Calculated properties

Crystal	Space group	System	Theory	Remark	Result	measured
Ge11Si5	P1	carbon atom occupying a germanium lattice site (site 1 of 11), on 1 of 44 sublattice sites	PBEsol	-	ΔE_sub 1.94 eV	-
Ni6InSb	P-6m2	neutral Ni vacancy (site 1 of 2), 24-atom cell	r2SCAN	-	average outward displacement of the defect's nearest neighbors -0.012 Å; greatest distance moved by any host atom 0.092 Å	-
Zr3HfS8	R-3m	isolated sheet, 1-layer	HSE12	-	E_vac − E_CBM 5.00 eV	-
Ga2Co(010) surface	Cmcm	film thickness 12.6 Å	PET-OMat-S (machine-learned potential)	-	surface energy σ 1.16 J/m²	-
Pt4S5Te3	Pm	-	r²SCAN+D3(BJ)	-	average spacing between adjacent layers 10.39 Å	-
Al4NiLaGe2(10-10) surface	R-3m	film thickness 4.7 Å	r2SCAN	-	E_vac − E_F 4.39 eV	-
triclinic double perovskite strontium magnesium molybdenum oxide	-	chlorine atom occupying an oxygen lattice site (site 1 of 3), on 1 of 24 sublattice sites	r2SCAN	-	max. atomic spin moment m_s 0.475 μB	-
PdZr2H2	-	film with its surfaces parallel to the (100) planes, ≈8-Å-thick layer	SOGGA	-	E_vac − E_F 3.89 eV	-
HfNAt	-	carbon atom occupying a nitrogen lattice site in a sheet, on 1 of 8 sublattice sites	r2SCAN	-	ΔE_sub 3.71 eV	-
TmMg	Pm-3m	-	PBEsol+SOC	-	average DOS within approximately ±0.2 eV of the Fermi level 5.018 states/eV per atom; max. atomic spin moment m_s 1.110 μB; maximum absolute local orbital moment 2.147 μB	-
MoZrO5	C2/c	chlorine atom occupying an oxygen lattice site (site 2 of 3), on 1 of 20 sublattice sites	r2SCAN	doubtful: the result may have an error that comes from the set-up or the analysis	max. atomic spin moment m_s 0.463 μB	-
Sr2ZnO3	C2/c	(001) surface, 17.7 Å film	rigid-ion Morse (force field)	-	surface energy σ 0.95 J/m²	-
tetraarsenic triselenide	R-3m	sulfur atom occupying a selenium lattice site (6-fold site), on 1 of 21 sublattice sites	r²SCAN+D3(BJ)	-	length of lattice vector a 3.738 Å; lattice parameter c 39.61 Å; average distance from the dopant site to its 6 nearest neighbors 2.730 Å; atomic volume change ΔΩ/Ω_0 -0.322 %	-
AgPdSrGe2	I-4m2	cobalt atom occupying a palladium lattice site, on 1 of 5 sublattice sites	r2SCAN	-	length of lattice vector a 4.436 Å; lattice parameter c 10.38 Å; average distance from the dopant site to its 4 nearest neighbors 2.527 Å; atomic volume change ΔΩ/Ω_0 -0.673 %	-
Ba4GaTaO8	Cmmm	-	LDA	-	heat of formation -3.08 eV atom⁻¹	-
GaAlSe3	-	neutral Se vacancy (next to 2 Al and 1 Ga) in a sheet, 60-atom cell	r²SCAN+D3(BJ)-ATM	-	computed largest energy gap near the Fermi level 1.870 eV; computed HOMO-LUMO energy gap ΔE_HL 1.870 eV	-
FeInZn3O6	R3m	neutral copper interstitial, supercell of 33 atoms	r2SCAN	not the ground state	average DOS within approximately ±0.4 eV of the Fermi level 0.092 states/eV per atom; spin polarisation in the vicinity of the Fermi level -73.06 %; net magnetic moment of the simulation cell (spin only) 14.09 μB; max. atomic spin moment m_s 3.997 μB	-
Sr5Pd2Sn	Fmmm	-	SG4	-	average DOS within approximately ±0.4 eV of the Fermi level 0.565 states/eV per atom	-
In4Ti5(110) surface	I4/mmm	film thickness 21.4 Å	r2SCAN	-	surface energy σ 1.66 J/m²	-
Cd2Cu2Ba2S5	C2/m	zinc atom occupying a copper lattice site, on 1 of 6 sublattice sites	optB88-vdW	-	computed largest energy gap near the Fermi level 0.615 eV; computed HOMO-LUMO energy gap ΔE_HL 0.000 eV	undoped Cd2Cu2Ba2S5 (C2/m): band gap = 2.21 eV (UV-vis diffuse reflectance)
OsTaSb(110) surface	F-43m	film thickness 6.5 Å	r2SCAN	-	surface energy σ 2.14 J/m²	-
Ni5Pd2Fe	Pbam	neutral antisite iron on the nickel sublattice (site 3 of 3), 32-atom supercell, referenced to the pure elements	HSE06	doubtful: it includes the strain energy of another functional's geometry	formation enthalpy -0.32 eV	-
manganese diantimonide(111) surface	Pa-3	film thickness 3.7 Å	HSE06	-	average DOS within approximately ±0.4 eV of the Fermi level 0.322 states/eV per atom; spin polarisation in the vicinity of the Fermi level -11.13 %; max. atomic spin moment m_s 3.954 μB	-
GaCr4	I4/m	-	SevenNet-l3i5 (machine-learned potential)	without LO-TO splitting	ω_max(Γ) 247 cm^-1	-